DFT results

DFT-r2SCAN run on Fe13Ni (Amm2), +0.75% biaxial strain in the (100) plane (remark: doubtful: it relaxed to a cell whose proportions differ from the given one's by over 8%) finished: density of states N(E) averaged over approximately EF ± 0.4 eV = 0.758 states/eV per atom, spin polarisation in the vicinity of the Fermi level = -65.35 %, maximum local spin moment = 2.938 μB, E_strained − E_unstrained = 1.578 meV atom⁻¹, avg. in-plane stress (+ = tension) = 2.793 GPa
r2SCAN+D3(BJ) run on Ge3S4Te2 (C2/m, No. 12) finished: average distance from the Ge site to the atoms in its nearest-neighbour shell = 2.511 Å
DFT-r2SCAN run on CaCoNiGa2 (P42/mmc) finished: heat of formation = -0.33 eV/atom
DFT-r2SCAN run on Au3Ga2 (P-3m1, No. 164) finished: density of states N(E) averaged over approximately EF ± 0.2 eV = 0.284 states/eV per atom
DFT-PBEsol run on ordered Al0.8Ga0.2Sb (I-4, No. 82) finished: heat of formation = -0.11 eV/atom
r2SCAN+D3(BJ) run on AgNCO (P21/m, No. 11), at p = 4.5 GPa finished: a = 3.113 Å, b lattice parameter = 5.868 Å, unit-cell parameter c = 5.487 Å, density = 4.988 g/cm^3, average nearest-neighbor distance = 1.426 Å, shortest C–neighbor distance in the first coordination shell = 1.194 Å; vs experimental value: AgNCO (P21/m): a = 5.474, b = 6.378, c = 3.417 Å (neutron powder diffraction, on the paper's own axes); AgNCO (P21/m) at ambient pressure: density = 4 g/cm³ (293 K)
DFT-r2SCAN run on NbAu5 (Cmmm, No. 65) finished: density of states N(E) averaged over approximately EF ± 0.2 eV = 0.802 states/eV per atom
SevenNet-l3i5 (machine-learned potential) run on V5Cu (P4/mmm, No. 123) finished: elastic stiffness coefficient c44 = 42.71 GPa, isotropic Poisson ratio (VRH) = 0.363, aggregate compressional wave velocity VP = 5.608 km s⁻¹, polycrystalline transverse sound velocity = 2.598 km s⁻¹, θD from elastic constants = 367.8 K
DFT-HSE06 run on Ag2PdAuSn2 (P4/nmm), on the lattice of Cu2PdAuSn2 finished: density of states N(E) averaged over approximately EF ± 0.4 eV = 0.259 states/eV per atom
DFT-r2SCAN run on In4SnSb2Se (Aem2) finished: density of states N(E) averaged over approximately EF ± 0.4 eV = 0.058 states/eV per atom, total-energy difference E − E(ordered I-42m) = 13.82 meV atom⁻¹
PET-OMat-S (machine-learned potential) run on LuFeGa5 (P4/mmm, No. 123) finished: lowest zone-center optical phonon frequency (negative if imaginary) = 83.68 1/cm
DFT-PBEsol run on In2BNP2 (Cm) finished: atomic volume = 16.8 A^3/atom